compound  symmetry  case  lab value  method  remark  result
Hf2 Mn3 Nb1  Amm2  -  -  r²SCAN  -  red-green coordinate a* minus yellow-blue coordinate b* -3.9
Ca1 Ge1 O8 P2  C2/c  -  -  HSE06  -  calculated smallest valence-to-conduction band separation at the same k-point 6.62 eV; bandgap calculated with spin–orbit coupling (SOC) 6.41 eV
cobalt digermanide  Fm-3m  -  -  isotropic Eliashberg theory in r²SCAN  -  superconducting transition temperature from isotropic Eliashberg theory 1.9 K
Cu8 Si1  I4/mmm  -  -  r²SCAN  -  enthalpy of formation -0.03 eV per atom
Rh2O3  R-3c  -  Rh2O3 (phase not stated): formation enthalpy = -91.5 kcal/mol (298 K)  GGA-PBEsol  -  enthalpy of formation -0.74 eV per atom
PtTeCl2  P-1  -  -  HSE06  -  calculated energy gap 1.83 eV
Co3 Ga2 Nb2  R3m  -  -  GGA-PBEsol  -  ρ 8.70 g/cm³; E<sub>hull</sub> (compound itself excluded from the hull) 9 meV/atom; DOS at the Fermi level 0.89 per eV per atom
N2 Sc2 Zr1  Immm  -  -  GGA-PBEsol  -  intrinsic resistivity at 300 K 19.7 μΩ-cm
chalcopyrite cadmium germanium phosphide  -  -  band gap = 1.8 eV  HSEsol  -  calculated energy gap 1.77 eV
Cu5 Ni5 Y2  Pmmm  -  -  r²SCAN  -  G 65 GPa; Young's modulus 170 GPa
Tm2CdIn5  P4/mmm  (113) surface  -  r²SCAN  -  electron work function 3.93 eV
Cd3 In2 S6  R3  -  -  r²SCAN+rVV10  -  compression modulus 37 GPa
Bi5Se8  F-43m  -  -  r²SCAN+rVV10  the magnetic order is undecided  magnetization M 0.06 μB/atom
La4Cu2O  C2/m  -  -  r²SCAN+rVV10  -  compression modulus 59 GPa
In2 S4 Te1  I4/m  -  -  r²SCAN  -  κ<sub>L</sub> along the highest-κ direction at room temperature (r2SCAN, BTE) 4.68 W/m-K
Be1 Hg2 Te3  Cc  -  -  HSE06  -  calculated smallest valence-to-conduction band separation at the same k-point 1.10 eV
Ta4FeGa  P4/mcc  -  -  r²SCAN  -  enthalpy of formation -0.16 eV per atom
Mg5 N8 Ta3  R-3m  -  -  r²SCAN, from the Fermi surface  -  mean plasma frequency 3.31 eV
Cr2 O5 P1  Pnma  -  -  r²SCAN+U  -  enthalpy of formation -2.33 eV per atom
Nd2Ti2O5S2  I4/mmm  -  -  BSE on r²SCAN  -  linear dichroism in O K-edge XAS 0.467 Mb; energy of the first O K-edge peak below the conduction band minimum (BSE) 0.4 eV
Al1 P1 S2 Se2  P1  spin-unpolarized  -  r²SCAN+rVV10  -  enthalpy of formation -0.55 eV per atom
Co2 Cu1 Ge2  Pmma  -  -  r²SCAN  -  compression modulus 175 GPa
Ba1 I1 S1  Immm  -  -  r²SCAN+rVV10  -  enthalpy of formation -1.87 eV per atom
olivine-type Mg<sub>2</sub>GeSe<sub>4</sub>  -  -  -  strained cells' levels (r²SCAN, without spin-orbit coupling)  -  hole deformation potential Ξ<sub>h</sub> 1.9 eV